Simulation summary

According to rev-vdW-DF2, ordered Hg$_{0.5}$Zn$_{0.5}$Te in Pmn2$_{1}$ has a volume of 36.2 Å³/atom.

At the MACE-MPA-0 (machine-learned potential) level, Sr$_{2}$ZrSnO$_{6}$ in P4mm shows a volume of 14.3 Å³/atom.

According to PET-MAD-S 1.6 (machine-learned potential), In$_{2}$GaN$_{2}$Sb in P3m1 has a volume of 19.0 Å³/atom.

At the PBE+U level, Cu$_{2}$CoNi$_{9}$O$_{16}$ in P$\bar{4}$m2 shows a volume of 10.1 Å³/atom.

At the MACE-MPA-0 (machine-learned potential) level, Bi$_{2}$FeAlO$_{6}$ in R3 shows a volume of 12.4 Å³/atom.

At the DFT-PBEsol level, PtNiSi$_{4}$ in R$\bar{3}$m shows a volume of 14.6 Å³/atom.

According to GFN1-xTB (tight binding), Al$_{3}$P$_{2}$As in P3m1 has a volume of 21.5 Å³/atom.

At the rev-vdW-DF2 level, WHfS$_{4}$ in P$\bar{6}$m2 shows a volume of 19.7 Å³/atom.

At the DFT-PBE level, ordered Sn$_{0.5}$Ge$_{0.5}$ in I$\bar{4}$m2 (under 4 GPa) shows a volume of 22.5 Å³/atom.

According to PET-OMAD-S (machine-learned potential), WS$_{2}$ in P2$_{1}$/c (under uniaxial strain of -1% in the [001] direction) has a volume of 16.6 Å³/atom. In experiments on unstrained WS2 (R3m), the volume is 17.74 Å³/atom (diffraction).

At the DFT-PBEsol level, K2BaMgP2O8 in P-3m1 (-0.5% biaxial strain in the (0001) plane) shows a volume of 13.0 Å³/atom.

At the PET-OMAD-S+D3(BJ) (machine-learned potential) level, BiSb3Se3Te3 in R3m (-2.25% biaxial strain in the (001) plane) shows a volume of 27.1 Å³/atom.

According to DFT-PBE, YScPb in I4/mmm (-1.5% biaxial strain in the (001) plane) has a volume of 26.9 Å³/atom.

According to DFT (r2SCAN), ZnSiO3 in C2/m (+3% uniaxial strain along [010]) has a volume of 9.6 Å³/atom. As measured, unstrained ZnSiO3 (C2/c) has a volume of 11.05 Å³/atom (diffraction).

At the DFT-PBEsol level, TaTiSi2 in R-3m shows a volume of 16.3 Å³/atom.

According to rev-vdW-DF2, Sn$_{2}$SiC in P$\bar{6}$m2 has a volume of 25.3 Å³/atom.

At the WC level, W in Im-3m shows a volume of 15.8 Å³/atom. In experiments on it, the volume is 15.85 Å³/atom (diffraction).

According to DFT-PBEsol, Mg$_{2}$GeSiN$_{4}$ in Pc (under uniaxial strain of +1.2% in the [100] direction) has a volume of 11.3 Å³/atom.

According to DFT-PBEsol, CsCu2Cl3 in Cmcm has a volume of 25.5 Å³/atom. Experiment gives it a volume of 26.32 Å³/atom (diffraction).

According to DFT (r2SCAN), Li$_{2}$GeO$_{3}$ in Cmc2$_{1}$ (+0.5% (010) biaxial strain) has a volume of 10.6 Å³/atom. Experiment gives unstrained Li2GeO3 (Cmc21) a volume of 10.66 Å³/atom (diffraction).

According to DFT (LDA), rock-salt NaCl in Fm$\bar{3}$m (under uniaxial strain of -1% in the [001] direction) has a volume of 20.6 Å³/atom. When unstrained NaCl (Fm-3m) is measured, the volume is 22.43 Å³/atom (diffraction).

At the DFT-PBEsol level, hP12-WB2 in P63/mmc shows a volume of 9.1 Å³/atom. As measured, WB2 (P63/mmc) has a volume of 8.91 Å³/atom (diffraction).

At the MACE-MPA-0 (machine-learned potential) level, CuAl$_{2}$ in I4/mmm (-1.2% (001) biaxial strain) shows a volume of 14.4 Å³/atom. As measured, unstrained CuAl2 (I4/mcm) has a volume of 14.96 Å³/atom (diffraction).

According to PBEsol+D3(BJ), ordered BeSe$_{0.5}$S$_{0.5}$ in P$\bar{4}$m2 has a volume of 14.9 Å³/atom.